First-principles data

crystal; space group; system; measured; method; result
TiSnS4; P-3m1; -; -; SevenNet-0+D3(BJ) (machine-learned potential); frequency of the lowest Γ-point optical mode (negative values denote imaginary frequencies) 31.85 cm-1
SrZn5; P6/mmm; -; a = 5.549, c = 4.283 Å (D2d); PBEsol; "theoretical density 6.471 g/cm³; mean nearest-neighbour distance 2.697 Å; lattice constant a 5.423 Å; cell length c 4.177 Å; ⟨d_NN⟩ (Sr site, 18-fold coordination) 3.325 Å"
Ge; P43212; -; volume = 20.45 Å³/atom (diffraction); PBEsol; cell volume per atom 20.7 A^3/atom
MoZrSe4; P-6m2; (0001) biaxial strain, ε = -1%; -; rev-vdW-DF2; lattice strain perpendicular to the (0001) planes 0.452 %